Simulation summary

Task: estimate the HSE06@PBE result for MgTlH3 [Pm-3m] (+3% biaxial strain in the (110) plane, other dimensions held).
Answer: calculated Eg (direct) 3.778 eV

Q: What does PBE give for LiVF5 [C2/c] (spin-restricted)?
A: The volume is 13.2 Å³/atom.

Q: What does PBE give for L12 Pd3Mn?
A: The N(E) within ~0.2 eV of EF is 0.952 states/eV per atom, the average band velocity magnitude at EF is 3.427 10⁵ m/s, the spin polarization near EF is -14.68 %, the Hill-averaged shear modulus GH is 57.58 GPa, the modulus of elasticity (Hill average) is 153.2 GPa and the elastic tensor component C11 is 194.7 GPa.

Q: What does MS2 give for a sheet of ZrPtS2Se2 (+3% uniaxial strain along a shortest lattice vector)?
A: The hole effective mass mh* harmonically averaged over directions is 0.560 m0, the E_strained − E_unstrained is 7.655 meV/atom and the uniaxial stress as force per unit width (positive for tension) is 2.317 N/m.

Task: estimate the AM05 result for wurtzite InN [P63mc].
Answer: volume 15.8 Å³/atom
In the lab, it shows a volume of 15.39 Å³/atom (diffraction).

Q: What does HSE06@PBE give for HfGe2SiO8 [Cmmm]?
A: The calculated Eg (direct) is 4.160 eV.

Task: estimate the GW (G0W0 from PBE) result for Al4Se3S [P3m1].
Answer: calculated band gap 2.11 eV

Task: estimate the MACE-MPA-0 (machine-learned potential) result for rock-salt InAs [Fm-3m].
Answer: longitudinal acoustic velocity (polycrystalline average) 3.834 km/s, polycrystalline transverse sound velocity 1.997 km/s and θD from the mean sound velocity 232.6 K
When InAs (F-43m) is measured, the longitudinal speed of sound is 4.28 km/s and the transverse speed of sound is 2.35 km/s. When InAs (cubic, F-43m) is measured, the Debye temperature is 251 K.